Calculated properties

Formula; Symmetry; Functional; Bulk modulus B [GPa]; experiment
BaAu; P6_3/mmc; PBEsol; 40; -
MoB2; Pmmn; r²SCAN; 294; MoB2 (R-3m): bulk modulus = 314 GPa (powder, synchrotron XRD in diamond anvil cell to 24.1 GPa)
SrPbAlNbO6; F-43m; PBEsol; 183; -
LaZnSn2; P4/nmm; PBEsol; 62; -
BaMgSi; Pnma; PBEsol; 38; -
VMnAl; I4mm; HSE06; 195; -
LaHfCu2; P4/mmm; HISS; 82; -
Sr2ZnO2Cl2; I4/mmm; HISS; 64; -